Calculated properties

Within DFT-PBEsol, orthorhombic AlCuTe<sub>2</sub> [Pmn2<sub>1</sub>, #31] is found to have a shear modulus (Hill average) of 23.18 GPa, a Young's modulus (Hill average) of 60.94 GPa, a Poisson's ratio (Hill average) of 0.314, a longitudinal speed of sound in a polycrystal of 4.017 km/s and a transverse speed of sound in a polycrystal of 2.091 km/s.
tetragonal IrMo<sub>8</sub> [I4/mmm, #139] was studied in PET-OMat-S (machine-learned potential), where its shear modulus (Hill average) equals 86.59 GPa, its Young's modulus (Hill average) equals 232.8 GPa, its elastic constant C11 equals 371.0 GPa, its elastic constant C12 equals 182.8 GPa, its elastic constant C13 equals 192.7 GPa and its elastic constant C33 equals 366.7 GPa.
LiCoO2 [P6_3/mmc] was studied in AM05, where its shear modulus (Hill average) equals 42.94 GPa, its Young's modulus (Hill average) equals 118.3 GPa, its elastic constant C11 equals 346.2 GPa, its elastic constant C12 equals 103.4 GPa and its elastic constant C13 equals 73.55 GPa. As measured, LiCoO2 (R-3m) has a shear modulus of 80 GPa (pulse-echo ultrasound) and a Young's modulus of 198 GPa (pulse-echo ultrasound).
monoclinic HgCu<sub>2</sub>SiSeS<sub>2</sub>Te [Cm, #8] was studied in PET-OMAD-S (machine-learned potential), where its shear modulus (Hill average) equals 23.07 GPa, its Young's modulus (Hill average) equals 61.86 GPa, its Poisson's ratio (Hill average) equals 0.341, its longitudinal speed of sound in a polycrystal equals 3.981 km/s, its transverse speed of sound in a polycrystal equals 1.956 km/s and its elastic Debye temperature equals 234.9 K.